We ran PBE+D3 on rhombohedral Cd1 O3 P1 (R3) and found that its average volume per atom is 15.9 A^3/atom.

When FeB4 (Pnnm) is measured, the volume is 7.28 Å³/atom (diffraction). When oP10-iron tetraboride is calculated with PET-OMat-S (machine-learned potential), the average volume per atom is 7.2 A^3/atom.